Simulation summary

formula & symmetry & case & functional & remark & result & experiment \\
\hline
As$_7$B$_8$P & P3m1 & - & GGA-PBEsol & - & incompressibility 145 GPa & - \\
Li$_2$O$_5$Sc$_2$Se$_2$Sr$_3$ & I4/mmm & - & MACE-MPA-0 (machine-learned potential) & - & incompressibility 73 GPa & - \\
Ge2C3 & Imma & - & PET-OMAD-S (machine-learned potential) & - & formation energy per atom 0.81 eV atom⁻¹ & - \\
BiIn$_4$Sb$_3$ & I4mm & - & r²SCAN & without LO-TO splitting & highest phonon wavenumber at q = 0 (without LO–TO splitting) 157 cm^-1 & - \\
Ba2GaTaO6 & Fm-3m & - & MACE-MPA-0 (machine-learned potential) & - & incompressibility 146 GPa & - \\
Cu$_2$Ga$_2$HfMg & P$\bar{3}$m1 & - & r²SCAN & - & resistivity ρ at 300 K 13.2 micro-ohm cm & - \\
Be$_4$SSe$_3$ & Amm2 & - & AM05 & - & average high-frequency dielectric constant 5.643; long-wavelength refractive index n$_∞$ averaged over polarisation directions 2.376 & - \\
Ga2AlP2As & Imm2 & +3% biaxial strain in the (010) plane, other dimensions held & GGA-PBEsol & - & theoretical electronic band gap 1.13 eV & - \\
GeRb$_2$Te$_4$Zn & I$\bar{4}$2m & - & HSE & - & mass density 4.834 g/cm3; nearest-neighbor distance averaged over all atoms 2.856 Å; unit cell dimension a 8.899 Å; length of lattice vector c 7.108 Å; ⟨d⟩ from the Te site to its 2 NNs 2.660 Å & - \\
AgMo$_3$ & P2/m & - & PET-OMat-S (machine-learned potential) & - & polycrystalline shear modulus in the Voigt-Reuss-Hill approximation 55.10 GPa; modulus of elasticity (Hill average) 150.0 GPa; VRH Poisson's ratio 0.362; polycrystalline longitudinal sound velocity 5.006 km/s; polycrystalline transverse sound velocity 2.331 km/s; Debye characteristic temperature from elastic data 308.9 K & - \\
L10 IrTa & - & +1.5% axial strain along [100] at fixed cross-section & GGA-PBEsol & - & electronic density of states near the Fermi level (within about 0.2 eV) 0.738 states/eV per atom; average electron speed at the Fermi level 6.333 10⁵ m/s; strain energy 5.201 meV/atom; axial stress under uniaxial loading (tensile positive) 6.878 GPa & - \\
InPdTi & P6$_3$/mmc & - & MACE-MPA-0 (machine-learned potential) & - & volume per atom 17.5 Å³ per atom & - \\
As$_2$Ga$_3$N$_2$Sb & P3m1 & - & r²SCAN & - & volume per atom 17.2 Å³ per atom & - \\
Al$_5$As$_4$Sb & R3m & - & HISS+SOC & - & electron band mass 0.31 m₀ & - \\
Fr6Te2SeS & P3 & - & r²SCAN+rVV10 & - & theoretical electronic band gap 1.70 eV & - \\
Mg2Zn3Se4Te & Imm2 & - & AK13 & - & average high-frequency dielectric constant 4.953; long-wavelength refractive index n$_∞$ averaged over polarisation directions 2.225 & - \\
Ga3AlP2As2 & P3m1 & +2.4% uniaxial strain along [1-100] & r²SCAN & doubtful & average high-frequency dielectric constant 9.589; long-wavelength refractive index n$_∞$ averaged over polarisation directions 3.097 & - \\
AlCa$_2$Ge & Cmcm & - & PET-OMAD-S (machine-learned potential) & - & formation energy per atom -0.47 eV atom⁻¹ & - \\
C$_6$Cu$_3$FeN$_6$ & P$\bar{3}$1m & - & r²SCAN & doubtful: the run may have ended in a false, metastable or unconverged electronic or spin state & electronic density of states near the Fermi level (within about 0.4 eV) 0.367 states/eV per atom; spin polarization P close to the Fermi level -69.62 % & - \\
Bi$_{12}$O$_{20}$Sn & I23 & -1.2% strain applied along the [111] axis & r²SCAN & without LO-TO splitting & highest phonon wavenumber at q = 0 (without LO–TO splitting) 644 cm^-1 & - \\
Ir4Ga3Zn & P4/mmm & - & r²SCAN & - & volume per atom 13.7 Å³ per atom & - \\
Ge$_2$Si & P$\bar{3}$m1 & +0.75% equibiaxial strain in (0001) & PET-MAD-S 1.6 (machine-learned potential) & - & strain energy 1.238 meV/atom; direction-averaged in-plane stress σ$_{ip}$ (positive for tension) 1.192 GPa & - \\
Cd$_5$Mg$_2$Se$_7$ & R3m & - & SCAN+rVV10 & - & theoretical minimum direct band gap 1.272 eV & - \\
S$_3$Sb$_2$Se & Cm & - & MS1 & doubtful & direction-averaged hole mass m$_h$ (harmonic mean) 0.471 m₀ & - \\
As$_2$Ga$_2$InN & Imm2 & - & r²SCAN & - & unit cell dimension a 3.807 Å; b-axis length 3.894 Å; length of lattice vector c 16.19 Å; mass density 5.786 g/cm3; nearest-neighbor distance averaged over all atoms 2.282 Å & - \\
α-TeO2 & P41212 & +2.4% uniaxial strain along [100], other dimensions held & r²SCAN & without LO-TO splitting & highest phonon wavenumber at q = 0 (without LO–TO splitting) 779 cm^-1 & unstrained TeO2 (P43212): highest zone-centre phonon = 786 cm⁻¹ (single crystal, 85 K, Raman scattering) \\
Al$_5$As$_4$Bi$_3$In$_2$ & R3m & - & GGA-PBEsol & - & formation energy per atom -0.11 eV atom⁻¹ & - \\
reidite (ZrSiO4) & I41/a & +2.4% biaxial strain in the (001) plane & DFT-LDA & without LO-TO splitting & highest phonon wavenumber at q = 0 (without LO–TO splitting) 843 cm^-1 & unstrained ZrSiO4 (I41/a): highest zone-centre phonon = 887 cm⁻¹ (298 K, Raman) \\
Ba$_2$Cl$_5$ & Ibam & - & r²SCAN & - & electronic density of states near the Fermi level (within about 0.4 eV) 0.225 states/eV per atom & - \\
MnIn2 & P4/mmm & - & WC & - & electronic density of states near the Fermi level (within about 0.2 eV) 0.792 states/eV per atom; average electron speed at the Fermi level 3.881 10⁵ m/s; spin polarization P close to the Fermi level -23.96 %; largest local spin magnetic moment μ$_{spin}$ 2.947 μB & - \\
C$_2$NV$_3$ & Immm & - & HISS & - & theoretical electronic band gap 0.00 eV & - \\
CdMg$_3$S$_8$Zn$_4$ & P3m1 & - & GGA-PBEsol & - & static dielectric constant κ 8.3 & - \\